Task: estimate the r²SCAN result for NdCo9Si4 (I4/mcm) (remark: 4f moments left out).
Answer: maximum on-site magnetic moment 1.65 μB, μ0M 0.69 T, abs(P(EF)) 47 % and FM stabilisation energy against the most favourable competing order 20 meV per magnetic atom
Measurements on NdCo9Si4 (I4/mcm) find a saturation moment per atom of 0.251 μB (2 K, magnetisation at 6 T).